DFT results

La5Zn2Sn (I4/mcm) by r²SCAN+D3(BJ)+SOC => volume 30.0 Å³ per atom [experiment: volume 31.06 Å³/atom (293 K, diffraction)]
fcc Ir (Fm-3m, cubic), +3% biaxial strain in the (110) plane by MS2 => volume 14.6 Å³ per atom [experiment: unstrained Ir (Fm-3m): volume 14.15 Å³/atom (diffraction)]
alpha-CTa2 by PBEsol => volume 13.6 Å³ per atom [experiment: volume 13.77 Å³/atom (293 K, diffraction)]
isoferroplatinum (FePt3), +0.8% uniaxial strain along [111] by PBEsol (remark: not the ground state) => volume 14.4 Å³ per atom [experiment: unstrained FePt3 (Pm-3m): volume 14.42 Å³/atom (diffraction)]